Compound  Space group  Functional  Result  measured
hexagonal ordered W0.5Mo0.5Ru3  P-6m2, #187  PET-OMAD-S (machine-learned potential)  G_VRH 141.6 GPa; Hill-averaged Young's modulus 367.8 GPa; single-crystal elastic constant C11 491.3 GPa; single-crystal elastic constant C12 222.3 GPa; single-crystal elastic constant C13 184.7 GPa; single-crystal elastic constant C33 571.9 GPa  -
cubic perovskite CsCdF3  Pm-3m  SevenNet-0 (machine-learned potential)  G_VRH 23.33 GPa; Hill-averaged Young's modulus 61.15 GPa; single-crystal elastic constant C11 92.64 GPa; single-crystal elastic constant C12 34.29 GPa; single-crystal elastic constant C44 20.08 GPa; VRH Poisson's ratio 0.310  shear modulus = 28.04 GPa (perovskite (cubic), 298 K, Hill average from single-crystal constants, ultrasonic pulse), C11 = 107.8 GPa (elastic wave velocities), C12 = 40.5 GPa (elastic wave velocities), C44 = 25 GPa (elastic wave velocities), Poisson's ratio = 0.307 (cubic perovskite, 298 K, Hill average of single-crystal elastic constants, ultrasonic pulse)
BeCl2  P-3m1  r²SCAN+D3(BJ)  G_VRH 14.28 GPa; Hill-averaged Young's modulus 37.77 GPa; relative total energy (Ibam phase taken as zero) 255.2 meV atom⁻¹; VRH Poisson's ratio 0.323  -
monoclinic Pd2CoPtGe4  Pm, #6  MACE-MPA-0 (machine-learned potential)  G_VRH 49.86 GPa; Hill-averaged Young's modulus 133.1 GPa; VRH Poisson's ratio 0.335; longitudinal sound speed in the polycrystalline material 4.475 km s⁻¹; shear sound speed (polycrystalline) 2.229 km s⁻¹; Debye characteristic temperature from elastic data 297.6 K  -